How well do first-principles methods describe C5H11NO2 (P21/c)?

### Volume
| source | value | notes |
|---|---|---|
| r2SCAN+D3(BJ) | 8.222 Å³/atom | calculated |
| r2SCAN+D3(BJ)-ATM | 8.346 Å³/atom | calculated |
| rVV10 | 8.213 Å³/atom | calculated |
| HSE06+D3(BJ) | 8.571 Å³/atom | calculated |
| r2SCAN+rVV10 | 8.1 Å³/atom | calculated |
| experiment | 8.79 Å³/atom | 100 K, diffraction |